DFT results

When a neutral S-site vacancy in ordered In0.5Ga0.5S [I4/mcm, #140] (relative to the pure elements, supercell of 32 atoms) is calculated with r²SCAN, the energy of formation is 2.51 eV.
As measured, FeNb2O6 (Pbcn) has an ordered moment of 3.87 μB (for Fe, 4.2 K). When FeNb2O6 (iron(II) niobate) [C2/m, #12] is calculated with r²SCAN, the largest atomic spin magnetic moment is 3.464 μB.
We ran HSE on Si4C3Ge(010) surface [Pmc21, #26] (11.3 Å thin film) and found that its calculated lowest direct bandgap is 1.351 eV.
When BaPbCr2O8 [I-4, #82] is calculated with HSE, the volume is 15.0 Å³/atom.
Experimentally, CuSeO4 (Pnma) has an ordered moment of 0.9 μB (for Cu, 7.2 K). We ran GGA-PBEsol on CuSeO4 (copper selenate) [C2/c, #15] and found that its largest atomic spin magnetic moment is 0.614 μB.
When a neutral Pt-site vacancy (site 3 of 3) in Sc2Pt8As [P4/mmm, #123] (relative to the pure elements, supercell of 33 atoms) is calculated with HSE (remark: doubtful: it includes the strain energy of another functional's geometry), the energy of formation is 1.47 eV.
We ran r²SCAN+rVV10 on neutral In on the Mg site in SrMg4In8 [C2/m, #12] (relative to the pure elements, supercell of 26 atoms) and found that its energy of formation is 0.44 eV.
When a neutral Mg-on-In antisite (3-fold site) in Mg2La3In4 [C2/m] (36-atom cell) is calculated with optPBE-vdW, the near-Fermi-level density of states (DOS, window half-width ≈ 0.4 eV) is 0.704 states/eV per atom.
We ran r²SCAN on W3RuIr2(101) surface [P4/mmm, #123] (10.7 Å thin film) and found that its avg. NN distance rNN is 2.640 Å, its slab thickness between the outermost nuclei is 9.560 Å and its shortest nearest-neighbor distance is 2.545 Å.
We ran r²SCAN+SOC on In2Ga2BAs5 [Cm] (remark: doubtful: it includes the strain energy of another functional's geometry) and found that its formation energy is -0.23 eV per atom.
When a neutral Sr vacancy in SrMoNiP2 [I-4m2] (25-atom cell) is calculated with PBEsol+DMFT, the maximum long-time d-shell magnetic moment in the paramagnetic phase is 0.204 μB and the largest instantaneous d-shell magnetic moment is 1.755 μB.
When VPd2Zn [P4/mmm] is calculated with r²SCAN+SOC, the near-Fermi-level density of states (DOS, window half-width ≈ 0.4 eV) is 0.648 states/eV per atom.
When Ba2PdAu6Si(10-10) surface [R-3m, #166] (7.6 Å thin film) is calculated with GGA-PBEsol, the near-Fermi-level density of states (DOS, window half-width ≈ 0.2 eV) is 0.331 states/eV per atom.
When Ge substituting for Ga in In3Ga2AlSb6 [P2] (1 in 4) is calculated with GGA-PBEsol, the calculated energy gap between occupied and unoccupied states is 0.000 eV.
When substitutional Ni on the Al site in Nb2AlC MAX phase (1 of 8 replaced) is calculated with GGA-PBEsol (remark: doubtful), the ΔE_sub is 1.50 eV.
When undoped CsAgSe4 (P212121) is measured, the band gap is 1.63 eV (optical diffuse reflectance). We ran SCAN on a neutral Se-site vacancy (next to 1 Ag and 1 Se) in CsAgSe4 [P212121, #19] (calculated in a cell of 24 atoms) and found that its calculated widest gap in the density of states around EF is 1.182 eV and its calculated energy gap between occupied and unoccupied states is 1.182 eV.
When HfTaNbWC4 [Cm, #8] is calculated with GGA-PBEsol, the bulk modulus is 326 GPa.
We ran r²SCAN on substitutional Mn on the vanadium site in TiVO3 [R3c, #161] (1 of 8 replaced) and found that its total magnetization of the cell is 2 μB and its largest atomic spin magnetic moment is 4.356 μB.
We ran r²SCAN on the (110) surface of VCrRuGa [F-43m] (8.4 Å film) (remark: doubtful) and found that its net magnetization is 0.57 μ_B/atom.
When a neutral Ga-site vacancy (site 5 of 5) in In2Ga5Sb7 [P1, #1] (calculated in a cell of 28 atoms) is calculated with HSE, the calculated widest gap in the density of states around EF is 0.427 eV and the calculated energy gap between occupied and unoccupied states is 0.000 eV.
We ran LDA on Zr6C3N2 [C2/m] and found that its near-Fermi-level density of states (DOS, window half-width ≈ 0.4 eV) is 0.317 states/eV per atom.
We ran vdW-DF2 on NbPt2Se3Te3 [Cm, #8] (remark: doubtful: it includes the strain energy of another functional's geometry) and found that its formation energy is -0.15 eV per atom.
When Ni2AuGa(001) surface [Pmma, #51] (12.3 Å thin film) is calculated with r²SCAN, the vacuum work function is 4.86 eV.
We ran rev-vdW-DF2 on a neutral Pt-site vacancy (site 3 of 4) in Sc2TiPt9 [P4/mmm, #123] (calculated in a cell of 24 atoms) and found that its near-Fermi-level density of states (DOS, window half-width ≈ 0.4 eV) is 0.533 states/eV per atom.
We ran r²SCAN+rVV10 on Ga2SiSe(110) surface [I-42d, #122] (6.0 Å thin film) and found that its CBM depth below vacuum is 4.83 eV.
When CaPtAl [P-62m, #189] is calculated with GGA-PBEsol, the lowest zone-center optical phonon frequency (negative if imaginary) is 74.76 cm^-1.
We ran MACE-MPA-0 (machine-learned potential) on substitutional In on the Cd site in chalcopyrite cadmium germanium arsenide [I-42d, #122] (1 of 10 replaced) and found that its ΔE_sub is 0.07 eV.
We ran r²SCAN on a neutral Ce-site vacancy in CeNiAs [P-6m2, #187] (calculated in a cell of 24 atoms) and found that its near-Fermi-level density of states (DOS, window half-width ≈ 0.4 eV) is 1.100 states/eV per atom, its spin polarization P close to the Fermi level is 64.89 %, its total magnetization of the cell is 4.934 μB and its largest atomic spin magnetic moment is 0.781 μB.
When a neutral O vacancy (site 1 of 4) in NaNpCO5 [Pmn21] (32-atom cell) is calculated with GGA-PBEsol, the total magnetization of the cell is 8 μB and the largest atomic spin magnetic moment is 1.516 μB.
We ran GGA-PBEsol on Co3Pd [I4/mmm, #139] and found that its formation energy is 0.08 eV per atom.
In experiments on Cu2SnS3 (Cc), the volume is 20.06 Å³/atom (293 K, diffraction). We ran r²SCAN on Cu2SnS3 [Imm2] and found that its volume is 20.0 Å³/atom.
We ran PET-MAD-S 1.6 (machine-learned potential) on Na3CaTa4N8 [R-3m] and found that its elastic modulus C44 is 79.96 GPa, its largest normal-mode wavenumber at the simulation cell's Brillouin-zone center is 685.9 cm^-1, its CaTaN2–NaTaN2 mixing energy (R-3m endmembers as reference) is -10.93 meV per atom, its isotropic Poisson ratio (VRH) is 0.214, its longitudinal sound velocity vl (polycrystalline) is 6.223 km s⁻¹ and its transverse elastic wave velocity in the polycrystal is 3.752 km s⁻¹.